[DFT-r2SCAN] SnSbTe3 (P2_1/m), silicon atom occupying an antimony lattice site (Si(Sb)), site fraction 1/8 (remark: doubtful: it includes the strain energy of another functional's geometry): substitution energy E_sub = 0.71 eV
[DFT-r2SCAN] AuSn3Sb2 (I4/mmm), magnesium atom occupying a tin lattice site (Mg(Sn)) (next to 4 Au and 2 Sb), site fraction 1/15: mean density of states in a window of roughly ±0.4 eV centred on EF = 0.429 states/eV per atom
[DFT-HSE06] MgLaZn (P31m), nickel atom occupying a zinc lattice site (Ni(Zn)) (next to 6 La and 3 Mg), site fraction 1/9: substitution energy E_sub = 0.27 eV
[MACE-MPA-0 (machine-learned potential)] Ca2RuH6(111) surface (Fm-3m), 8.2 Å thick: surface energy σ = 0.58 J/m^2
[DFT-PBEsol] Cu2CdSiS4 (Pmn2_1), bismuth atom occupying a cadmium lattice site (Bi(Cd)), site fraction 1/4 (remark: doubtful): theoretical largest Eg near the Fermi energy = 0.697 eV [observed: undoped Cu2CdSiS4 (Pmn21): optical gap = 2.52 eV (at an unstated temperature, by diffuse reflectance spectroscopy)]
[rVV10] AuI (C2/m), 2D form, 1L: theoretical direct band gap = 1.896 eV
[r²SCAN+rVV10] orthorhombic SiSe2 (Ibam), cadmium atom occupying a silicon lattice site (Cd(Si)), site fraction 1/12 (remark: doubtful: it includes the strain energy of another functional's geometry): substitution energy E_sub = 2.40 eV
[DFT-HSE06] ordered PbS0.125Te0.875 (P-1): theoretical largest Eg near the Fermi energy = 1.047 eV, theoretical occupied-unoccupied gap = 1.047 eV
[DFT (LDA)] ZrTi5C6 (C2/m): theoretical energy gap = 0.00 eV
[DFT-r2SCAN] TaVGe(010) surface (Pnma), 6.8 Å thick: vacuum work function = 4.21 eV
[DFT-PBEsol] Fe3Al2Si3 (P-1), tellurium atom occupying an aluminum lattice site (Te(Al)) (13-fold site), site fraction 1/8: net spin magnetization integrated over the cell = 3 μ_B, maximum spin magnetic moment on a single atom = 0.465 μ_B
[MS0] ZrWO4 (I41/amd), (110) surface, 5.2 Å film: vacuum work function = 3.24 eV
[SevenNet-l3i5 (machine-learned potential)] In3Ga2AlN6 (R3), Pb substituting for Ga (site 1 of 2), 1 in 4: substitution energy E_sub = 2.46 eV
[MN15-L] wolframite-type InVO4 (P2/c), P substituting for O (2-fold site), 12.5% P: net spin magnetization integrated over the cell = 1 μ_B, maximum spin magnetic moment on a single atom = 1.050 μ_B
[MACE-MPA-0 (machine-learned potential)] Ag7In6 (R-3m), (10-11) surface, 14.4 Å film: surface energy σ = 0.50 J/m^2
[r²SCAN+D3(BJ)-ATM] half-Heusler TiPtGe (F-43m), molybdenum atom occupying a titanium lattice site (Mo(Ti)), site fraction 1/8: net spin magnetization integrated over the cell = 2 μ_B, maximum spin magnetic moment on a single atom = 1.363 μ_B
[BEEF-vdW] NiAgAl3 (R3m): theoretical energy gap = 0.00 eV
[HISS] CaNb2Ir2 (I4/mmm): mean density of states in a window of roughly ±0.4 eV centred on EF = 0.363 states/eV per atom
[TASK] GaAl4PSb4 (Cm), neutral antisite aluminum on the antimony sublattice (Al(Sb)) (next to 3 Al and 1 Ga), 30-atom supercell (remark: doubtful: the moment doesn't fit the electron count, so bands are partly filled on this k-mesh): net spin magnetization integrated over the cell = 0.941 μ_B, maximum spin magnetic moment on a single atom = 0.088 μ_B
[SevenNet-0 (machine-learned potential)] β-WB, carbon atom occupying a boron lattice site (C(B)), site fraction 1/14: substitution energy E_sub = 1.77 eV
[MACE-MPA-0 (machine-learned potential)] SnSi3C2Ge2(11-20) surface (P3m1), 5.4 Å thick: surface energy σ = 0.73 J/m^2
[DFT-PBEsol] In5AlN3As3 (Cm): mean density of states in a window of roughly ±0.4 eV centred on EF = 0.068 states/eV per atom
[Hartree-Fock] Li17CoO18 (C2), intermediate defect pair: net spin magnetization integrated over the cell = 8 μ_B, maximum spin magnetic moment on a single atom = 2.813 μ_B
[DFT-r2SCAN] GdFe2B2 (I4/mmm), (100) surface, 3.6 Å film: mean density of states in a window of roughly ±0.2 eV centred on EF = 0.624 states/eV per atom, spin polarisation near the Fermi level = 14.09 %, maximum spin magnetic moment on a single atom = 7.006 μ_B